## orthorhombic GaIn4N5 in #33
r2SCAN+rVV10 results
G: 64 GPa
modulus of elasticity: 169 GPa

## tetragonal BiAl2As in #122
DFT-r2SCAN results
G: 34 GPa
modulus of elasticity: 86 GPa

## orthorhombic BiRbCs2Te3 in #62
r2SCAN+rVV10 results
G: 3 GPa
modulus of elasticity: 8 GPa

## InBr in Cmcm
DFT-r2SCAN results
G: 8 GPa
modulus of elasticity: 21 GPa

## cubic Hf4CN3 in #221
DFT-r2SCAN results
G: 188 GPa
modulus of elasticity: 460 GPa

## Y2AgInTe4 in R3m
r2SCAN+rVV10 results
G: 15 GPa
modulus of elasticity: 39 GPa

## Au in Fm-3m
DFT-r2SCAN results
G: 19 GPa
modulus of elasticity: 53 GPa
lab value: shear modulus = 28.2 GPa (polycrystal), Young's modulus = 78 GPa (fcc)

## orthorhombic FeMn3 in #47
DFT-r2SCAN results
G: 55 GPa
modulus of elasticity: 136 GPa

## trigonal In3AsTe2 in #164
r2SCAN+rVV10 results
G: 29 GPa
modulus of elasticity: 75 GPa

## orthorhombic Co2BeO4 in #62
DFT-r2SCAN results
G: 153 GPa
modulus of elasticity: 382 GPa

## rhombohedral Pd3TeO6 in #148
DFT-r2SCAN results
G: 85 GPa
modulus of elasticity: 219 GPa

## tetragonal Mg2CaBa2As2F4 in #139
DFT-r2SCAN results
G: 25 GPa
modulus of elasticity: 65 GPa

## cubic Y3Te4 in #221
r2SCAN+rVV10 results
G: 33 GPa
modulus of elasticity: 84 GPa

## IrZn5 in P3m1
DFT-PBEsol results
G: 52 GPa
modulus of elasticity: 136 GPa

## monoclinic Sc2LuNdO6 in #11
DFT-r2SCAN results
G: 86 GPa
modulus of elasticity: 222 GPa

## trigonal Ni15Ge2O19 in #162
r2SCAN+U results
G: 59 GPa
modulus of elasticity: 156 GPa

## monoclinic Ga3Ni8Ti in #10
DFT-r2SCAN results
G: 86 GPa
modulus of elasticity: 225 GPa

## monoclinic Mn2Ni3Mg6O12 in #5
r2SCAN+U results
G: 99 GPa
modulus of elasticity: 247 GPa

## rhombohedral La2Ba3Ge2S4 in #166
r2SCAN+rVV10 results
G: 33 GPa
modulus of elasticity: 84 GPa

## Mg3MoAs2S2 in P63/mmc
DFT-r2SCAN results
G: 60 GPa
modulus of elasticity: 148 GPa

## baddeleyite-type titanium dioxide in #14
r2SCAN+rVV10 results
G: 103 GPa
modulus of elasticity: 265 GPa
lab value: TiO2 (phase not stated): shear modulus = 113 GPa (polycrystal, 298 K), Young's modulus = 280 GPa (typical, dense ceramic)

## trigonal AlGa2Be8Ag3O14 in #164
DFT-r2SCAN results
G: 74 GPa
modulus of elasticity: 198 GPa

## tetragonal RuCa4Si in #129
DFT-PBEsol results
G: 20 GPa
modulus of elasticity: 48 GPa

## orthorhombic antimony telluride in #62
r2SCAN+rVV10 results
G: 9 GPa
modulus of elasticity: 23 GPa
lab value: Sb2Te3 (R-3m): shear modulus = 18 GPa (polycrystal, 300 K, resonant ultrasound), Young's modulus = 45 GPa (polycrystal, 300 K, resonant ultrasound)

## hexagonal OsTiP in #189
r2SCAN+rVV10 results
G: 107 GPa
modulus of elasticity: 282 GPa

## Hf3B2O in P3m1
DFT-r2SCAN results
G: 117 GPa
modulus of elasticity: 294 GPa

## monoclinic In3CsS5 in #14
r2SCAN+rVV10 results
G: 10 GPa
modulus of elasticity: 26 GPa

## SrTa2Si4O14 in Cm
DFT-r2SCAN results
G: 58 GPa
modulus of elasticity: 146 GPa

## BaAl2VO6 in Cmc21
r2SCAN+U results
G: 53 GPa
modulus of elasticity: 137 GPa

## hexagonal AlTiOs2 in #194
DFT-r2SCAN results
G: 57 GPa
modulus of elasticity: 158 GPa

## tetragonal Zr5Pb10Ba6O16S10 in #139
DFT-r2SCAN results
G: 39 GPa
modulus of elasticity: 101 GPa

## BaLa2O4 in Fd-3m
DFT-r2SCAN results
G: 28 GPa
modulus of elasticity: 76 GPa